| formula | space group | system | functional | remark | result | experiment |
|---|---|---|---|---|---|---|
| Nb3C2 | P63/mmc | - | PET-OMat-S (machine-learned potential) | - | volume 14 Å³ per atom | - |
| molybdenum cobalt sulfide (Mo2CoS4) | C2/m | -2.25% (010) biaxial strain | DFT-PBE | - | cell parameter a 12.11 Å; cell length b 3.251 Å; cell length c 5.787 Å; crystal density 6.084 g/cm³; mean nearest-neighbor separation 2.306 Å; minimum first-shell distance around Mo 2.360 Å | Mo2CoS4 (C2/m): a = 13.091, b = 3.277, c = 5.897 Å (diffraction, on the paper's own axes) |
| lanthanum chromium oxide (LaCrO3) | R-3c | ε_[0001] = -0.75%, uniaxial | MACE-MPA-0 (machine-learned potential) | - | volume 12 Å³ per atom | unstrained LaCrO3 (R-3c): volume = 11.79 Å³/atom (diffraction) |
| 1T-HfS2 | - | - | HSEsol | - | calculated E_gap 1.6 eV | band gap = 1.96 eV (1T octahedral layered) |
| vacancy-ordered double perovskite Cs2PtBr6 | - | - | DFT-r2SCAN | - | lowest ω_opt(Γ) (< 0 if imaginary) 42.57 cm-1; orientationally averaged electronic relative permittivity εr,∞ 3.554; zero-frequency electronic refractive index (directional average) 1.885; ne − no 0.000 | refractive index = 1.972 (powder, at 589 nm, grain immersion in white light) |
| SnBiSbTe4 | - | ultrathin sheet, -1.5% in-plane biaxial strain | DFT-PBEsol | - | lowest ω_opt(Γ) (< 0 if imaginary) 30.55 cm-1 | - |
| potassium lanthanum cadmium oxide (KLaCd2O4) | P4/mmm | - | SevenNet-0 (machine-learned potential) | without LO-TO splitting | ω_max(Γ) 474 cm-1 | - |
| hafnium niobium nitride (Hf4NbN5) | I4/mmm | +1.2% (100) biaxial strain | DFT-PBE | - | energy difference ΔE with respect to the unstrained lattice 4.950 meV atom⁻¹; direction-averaged in-plane stress σip (positive for tension) 5.872 GPa | - |
| tin hafnium zirconium oxide (Sn3HfZr2O9) | Cmmm | - | DFT-PBEsol | - | harmonic mean of the directional hole effective masses 0.390 m_0 | - |
| PbZnSSe | P63mc | - | rev-vdW-DF2 | - | electron effective mass m* 0.29 m_0 | - |
| intermetallic Ag11CuSn4 | Pmm2 | -1.2% (001) biaxial strain | DFT-PBE | doubtful | energy difference ΔE with respect to the unstrained lattice 1.930 meV atom⁻¹ | - |
| ZnCdSSe | Pm | ε_[010] = +2%, uniaxial | Stillinger-Weber (force field) | - | energy difference ΔE with respect to the unstrained lattice 2.813 meV atom⁻¹; tension-positive uniaxial stress 1.903 GPa | - |
| Cd3ZnTe2Se2 | Cmm2 | - | DFT-PBEsol | - | harmonic mean of the directional hole effective masses 0.152 m_0 | - |
| FeTe | Cmcm | - | DFT-PBEsol | not the ground state | volume 17 Å³ per atom | FeTe (P63/mmc): volume = 17.67 Å³/atom (diffraction) |
| iron nickel boride (Fe3NiB4) | Pm | - | DFT-PBE | - | calculated E_gap 0.0 eV | - |
| lead tin carbide (Pb3SnC2) | P-3m1 | - | PET-OMat-S (machine-learned potential) | doubtful: it relaxed to a cell whose proportions differ from the given one's by over 8%; without LO-TO splitting | ω_max(Γ) 1550 cm-1 | - |
| InB3N2As2 | R3m | - | PET-OMat-S (machine-learned potential) | - | volume 13 Å³ per atom | - |
| PbSnTe2 | R-3m | - | DFT-PBEsol | - | elastic constant C33 67.91 GPa; elastic constant C44 48.19 GPa | - |
| RuPtNi2Al8 | C2 | +2.25% shear strain between [010] and [100] | DFT-PBE | - | calculated E_gap 0.0 eV | - |
| Zr2GeSiO8 | I-4 | - | DFT (LDA) | - | volume 10 Å³ per atom | - |
| intermetallic CoPt2Ni | Cmmm | - | DFT-PBEsol | not the ground state | DOS within ~0.4 eV of EF 1.552 states/eV per atom; maximum local spin moment 1.821 Bohr magnetons | - |
| ordered CuCl0.5Br0.5 | R-3m | - | DFT (LDA) | - | calculated E_gap 0.2 eV | - |
| HfPtSe2Te2 | P2/m | - | RPBE | - | DOS within ~0.2 eV of EF 0.289 states/eV per atom | - |
| titanium niobium oxide (TiNbO4) | P-4m2 | pressurized to 6 GPa | MACE-MPA-0 (machine-learned potential) | - | volume 10 Å³ per atom | - |